compound; space group; system; method; mean atomic volume [Å3/atom]; experiment
hexagonal Sc5CoSb3; P6_3/mcm, hexagonal; -; MACE-MPA-0 (machine-learned potential); 21.3; -
monoclinic boron phosphate; P2_1, monoclinic; at 15 gigapascals; PET-OMat-S+D3(BJ) (machine-learned potential); 9.1; BPO4 (P3121) at ambient pressure: volume 9.48 Å³/atom (diffraction)
SrAl2Si2; P-3m1; at 3 GPa; r2SCAN; 21.7; -
tetragonal Cu2InGaSe4; I-4, tetragonal; -1.5% equibiaxial strain in (001); PBE; 23.8; -
tetragonal W2NiCuAl4; P4/mmm, tetragonal; +0.8% equibiaxial strain in (001); PET-OMat-S (machine-learned potential); 14.4; -
rhombohedral TiSiC2; R3m, rhombohedral; -1% equibiaxial strain in (0001); PET-MAD-S 1.6+D3(BJ) (machine-learned potential); 11.4; -
MoIrSiGe; Pmm2; at 3 GPa; PET-OMAD-S (machine-learned potential); 13.7; -
tetragonal Zr3HfO8; P-4m2, tetragonal; -1% equibiaxial strain in (001); PET-OMat-S (machine-learned potential); 11.3; -
monoclinic Al2ScInN4; P2/m, monoclinic; -; SevenNet-l3i5+D3(BJ) (machine-learned potential); 10.0; -
hexagonal Ta4WN5; P-6m2, hexagonal; [0001] axis strained uniaxially by -1%; r2SCAN; 10.6; -
trigonal Ti3VAl2C2; P3m1, trigonal; -; r2SCAN; 13.3; -
trigonal CdZnSe2; P3m1, trigonal; -; PBE+D4; 25.6; -
tetragonal Hg2ZnS2Se; I-4m2, tetragonal; -; PET-OMAD-S (machine-learned potential); 24.1; -
NaLiSi2; C2/c; -; PET-OMat-S (machine-learned potential); 25.5; -
CdZnSeTe; R3m; -; PET-OMat-S (machine-learned potential); 29.7; -
ZrV2H4; I41/a; -; MACE-MPA-0 (machine-learned potential); 8.5; -